Computed values

Q: What does DFT (r2SCAN) give for triclinic Ta6Ir2Pt5Sn7 (#1)?
A: The atomic volume is 20.9 Å3/atom.

Q: What does r²SCAN+rVV10 give for orthorhombic Li2SiSe3 (#36)?
A: The atomic volume is 22.7 Å3/atom.

Task: estimate the r²SCAN+rVV10 result for rhombohedral Ba3SrTe2Se2 (#166).
Answer: atomic volume 38.0 Å3/atom

Task: estimate the r²SCAN+U result for monoclinic LiNiSi2O6 (#14).
Answer: atomic volume 9.9 Å3/atom

Task: estimate the r²SCAN+rVV10 result for Sr3PbSe4 (I4/mmm).
Answer: atomic volume 30.1 Å3/atom

Q: What does r²SCAN+U give for monoclinic WO3 (#9)?
A: The atomic volume is 16.9 Å3/atom.
When WO3 (P21/c) is measured, the volume is 13.24 Å³/atom (diffraction).

Q: What does DFT (r2SCAN) give for cubic Na3CuMgMo3O12 (#206)?
A: The atomic volume is 12.9 Å3/atom.

Task: estimate the r²SCAN+rVV10 result for hexagonal CsTaS2 (#194).
Answer: atomic volume 21.9 Å3/atom

Task: estimate the r²SCAN+rVV10 result for triclinic Na3Ga3SiSe8 (#2).
Answer: atomic volume 25.5 Å3/atom

Q: What does rev-vdW-DF2 give for BiSn5Se6 (Amm2)?
A: The atomic volume is 27.0 Å3/atom.

Q: What does DFT (r2SCAN) give for trigonal CaBi2O6 (#150)?
A: The atomic volume is 14.3 Å3/atom.

Q: What does DFT (r2SCAN) give for hexagonal ScHfTi2N4 (#186)?
A: The atomic volume is 10.4 Å3/atom.

Task: estimate the DFT (r2SCAN) result for W4CoNiB4 (Pmmm).
Answer: atomic volume 10.2 Å3/atom

Q: What does r²SCAN+rVV10 give for trigonal Mg5Bi2Te2 (#164)?
A: The atomic volume is 30.0 Å3/atom.

Q: What does DFT (r2SCAN) give for orthorhombic Pr2Ti3O9 (#74)?
A: The atomic volume is 12.4 Å3/atom.

Q: What does r²SCAN+rVV10 give for RbZr2Au3Ga3 (P-6m2)?
A: The atomic volume is 21.9 Å3/atom.